First-principles data

We ran DFT-LDA on RuAl2 [I4/mmm] and found that its wavenumber of the lowest-lying optical phonon at the Brillouin zone centre (negative if imaginary) is 255.0 1/cm.

We ran GGA-PBEsol on β-cristobalite silica [I-42d, tetragonal] (-0.8% biaxial strain in the (001) plane) and found that its V/N is 15 Å³ per atom. In the lab, unstrained SiO2 (P3121) shows a volume of 12.58 Å³/atom (diffraction).

We ran TPSS on AuPtCa2 [Fm-3m, cubic] and found that its average DOS within approximately ±0.2 eV of the Fermi level is 0.457 states/eV per atom and its Fermi velocity averaged over the Fermi surface is 7.053 10⁵ m/s.

When MgLi2SiSe4 [I-4, tetragonal] is calculated with GGA-PBEsol, the V/N is 23 Å³ per atom.

When Al4P3As [P-4m2, tetragonal] (-1% biaxial strain in the (001) plane) is calculated with HSE, the calculated band-gap energy is 2.0 eV.

When YFCl2 [P63/mmc, hexagonal] (on the lattice of YFBr2) is calculated with PET-MAD-S 1.6+D3(BJ) (machine-learned potential) (remark: without LO-TO splitting), the maximum zone-center phonon frequency (no LO-TO splitting) is 363 1/cm.

We ran GGA-PBEsol on GaNb2TiC3 [R3m, rhombohedral] and found that its average DOS within approximately ±0.2 eV of the Fermi level is 0.633 states/eV per atom.

When CuCo2Ta [Immm, orthorhombic] is calculated with GGA-PBEsol, the unit-cell parameter a is 4.069 angstrom, the lattice parameter b is 4.073 angstrom, the c lattice constant is 5.801 angstrom, the D_calc is 12.52 g cm⁻³, the average distance from each atom to its closest neighbor is 2.499 angstrom and the average nearest-neighbor distance around Ta (CN = 8) is 2.499 angstrom.